Within DFT (LDA), Al3PAs2 in I-4m2, tetragonal is found to have an average volume per atom of 21.6 Å³ per atom.
MgCa4Te3S2 in Imm2, orthorhombic was studied in MS-PBEl, where its average volume per atom equals 28.6 Å³ per atom.
BeS in P4/nmm, tetragonal was studied in rVV10, where its average volume per atom equals 16.1 Å³ per atom.
Within r²SCAN+SOC, Sn4Cu2Ag in R-3m, rhombohedral is found to have an average volume per atom of 21.3 Å³ per atom.
GeSi2 in P-3m1 was studied in MACE-MPA-0 (machine-learned potential), where its average volume per atom equals 21.3 Å³ per atom.
Within DFT-r2SCAN, Ga3V in I4/mmm, tetragonal is found to have an average volume per atom of 14.4 Å³ per atom.
HfAuAgLi2S4 in I222, orthorhombic was studied in DFT (LDA), where its average volume per atom equals 20.3 Å³ per atom.
Within DFT-HSE06, TaAuO3 in R-3c, rhombohedral is found to have an average volume per atom of 12.2 Å³ per atom.
Within OFR2, L12 AlCu3 in Pm-3m, cubic is found to have an average volume per atom of 12.0 Å³ per atom.
Within vdW-DF3-opt2, LiSbS in P21/m is found to have an average volume per atom of 23.1 Å³ per atom.
Within rSCAN, AlIn2PSb2 in I-4m2, tetragonal is found to have an average volume per atom of 29.9 Å³ per atom.
Within DFT-HSE06, Zn2Cd4SeTe5 in P3m1 is found to have an average volume per atom of 32.1 Å³ per atom.
GeSiC in Imm2, orthorhombic was studied in DFT-r2SCAN, where its average volume per atom equals 14.2 Å³ per atom.
Within DFT-r2SCAN, CaZrN2 in R-3m (at 4.5 GPa) is found to have an average volume per atom of 13.0 Å³ per atom.
SrIn3 in R-3m was studied in BEEF-vdW (remark: doubtful: it relaxed to a cell whose proportions differ from the given one's by over 8%), where its average volume per atom equals 32.3 Å³ per atom.
Hg4S2SeTe in I-42m, tetragonal was studied in DFT (LDA), where its average volume per atom equals 27.7 Å³ per atom.
SrBaF2 in R-3m, rhombohedral was studied in optB86b-vdW, where its average volume per atom equals 28.0 Å³ per atom.
Sn3Pb7 in C2/m, monoclinic (under biaxial strain of +1% in the (001) plane) was studied in PET-OMAD-S (machine-learned potential), where its average volume per atom equals 29.1 Å³ per atom.
Within PET-OMat-S (machine-learned potential), GaAgC4N4 in P-43m, cubic is found to have an average volume per atom of 23.7 Å³ per atom.
Within DFT (LDA), SbAlO3 in Pm-3m, cubic is found to have an average volume per atom of 10.1 Å³ per atom.
Within LDA+SOC, SnPbTe2 in R-3m, rhombohedral is found to have an average volume per atom of 31.2 Å³ per atom.
B3N2P in I-4m2, tetragonal (under uniaxial strain of +4.5% in the [100] direction) was studied in DFT (LDA), where its average volume per atom equals 7.7 Å³ per atom.
Within DFT (LDA), ScRbF2Cl2 in P4/mmm, tetragonal is found to have an average volume per atom of 21.7 Å³ per atom.
Within vdW-DF3-opt1, Nb2TaGe6 in C222, orthorhombic is found to have an average volume per atom of 16.0 Å³ per atom.
GaAgGeSe4 in I-4, tetragonal was studied in DFT-PBEsol, where its average volume per atom equals 24.4 Å³ per atom.
Within PET-MAD-S 1.6+D3(BJ) (machine-learned potential), B4PAsSb2 in Amm2, orthorhombic (under biaxial strain of -0.75% in the (010) plane) is found to have an average volume per atom of 14.8 Å³ per atom.
HgTe in Pnma, orthorhombic was studied in r²SCAN+D4, where its average volume per atom equals 33.8 Å³ per atom. In experiments on HgTe (F-43m), the volume is 33.85 Å³/atom (diffraction).
Zn3MgSr in I-4m2, tetragonal was studied in BEEF-vdW, where its average volume per atom equals 23.0 Å³ per atom.
AgLa2Si in Fm-3m, cubic was studied in BLYP, where its average volume per atom equals 28.5 Å³ per atom.
Sn2Si3Se6 in C2, monoclinic was studied in HSE03, where its average volume per atom equals 24.1 Å³ per atom.
Within DFT-r2SCAN, LaSrPTe in R3m, rhombohedral is found to have an average volume per atom of 32.4 Å³ per atom.
Ga2In3P4Sb in Cm, monoclinic was studied in DFT (LDA), where its average volume per atom equals 24.3 Å³ per atom.